At the GGA-PBE level, niccolite (nickel monoarsenide) (P63/mmc starting geometry) shows an a-axis lattice constant of 3.648 Å, a lattice constant c of 5.050 Å, a crystallographic density D_x of 7.626 g/cc, an average distance from each atom to its closest neighbor of 2.455 Å and a shortest interatomic distance involving Ni of 2.455 Å. As measured, NiAs (P63/mmc) has a = 3.618, c = 5.034 Å (niccolite, 298 K, X-ray diffraction) and a density of 7.57 g/cm³ (hexagonal).

At the HSE06@PBE level, ordered Mg0.25Cd0.5Zn0.25S in No. 156 shows a calculated energy gap of 2.7 eV.

According to revTPSS, ordered Hf0.5Zr0.5ReSi in No. 189 (remark: doubtful: it includes the strain energy of another functional's geometry) has an E_f of -0.9 eV per atom.

According to GGA-PBE, metallic lithium in No. 225 has an elastic stiffness coefficient c44 of 11.37 GPa and an isotropic Poisson ratio (VRH) of 0.321. Experiment gives Li (Im-3m) a Poisson's ratio of 0.35 (298 K, Hill average of elastic constants measured by nanoindentation).

At the GGA-PBE level, GaScP2O8 in No. 81 (biaxially strained by +1% in the (001) plane) shows a conduction-band effective mass of 0.70 m₀.

According to MACE-MPA-0 (machine-learned potential), VMnNaF6 in No. 102 has a mean atomic volume of 14 Å^3/atom.

At the GGA-PBEsol level, a sheet of platinum(IV) sulfide shows an ionisation energy of 6.4 eV.

According to PET-OMat-S (machine-learned potential), MnCoNi2 in Pmmm has a Voigt–Reuss–Hill shear modulus of 70.48 GPa, a Young's modulus (Voigt–Reuss–Hill average) of 183.6 GPa and a largest normal-mode wavenumber at the simulation cell's Brillouin-zone center of 338.9 1/cm.

At the r²SCAN level, ordered Ge0.5Si0.5O2 in No. 65 (P = 6 GPa) shows a conduction-band effective mass of 0.38 m₀.

According to GGA-PBEsol, ordered Cs0.5Li0.5PbBr3 in No. 123 has a mean atomic volume of 40 Å^3/atom.

At the GGA-PBEsol level, c-indium sesquioxide shows a crystallographic density D_x of 7.029 g/cc, an average distance from each atom to its closest neighbor of 2.143 Å, an a-axis lattice constant of 10.16 Å and an average In-site bond length (6 nearest neighbors) of 2.189 Å. In the lab, In2O3 (Ia-3) shows a density of 7.18 g/cm³ (cubic, 298 K) and a = 10.118 Å (bcc cubic).

At the GGA-PBEsol level, Sc2InAl2N5 in C2/m (+1% biaxial strain in the (010) plane) shows a mean atomic volume of 11 Å^3/atom.

At the SevenNet-l3i5 (machine-learned potential) level, monoclinic HfO2 in P21/c shows an energy difference ΔE with respect to the fluorite structure of -84.91 meV/atom.

According to Tersoff (force field), CSi3 in P3m1 (+2.4% uniaxial strain along [0001], other dimensions held) has an energy relative to the unstrained structure of 7.826 meV/atom and a tension-positive uniaxial stress of 7.074 GPa.

According to GGA-PBEsol, LiNbO3-type lithium metatantalate (-0.8% [0001] uniaxial strain) has a mean atomic volume of 10 Å^3/atom. Experiment gives unstrained LiTaO3 (R3c) a volume of 10.56 Å³/atom (diffraction).

At the GGA-PBE level, GeSi2 in I-4m2 (-2% uniaxial strain along [001]) shows a calculated direct band gap of 0.380 eV.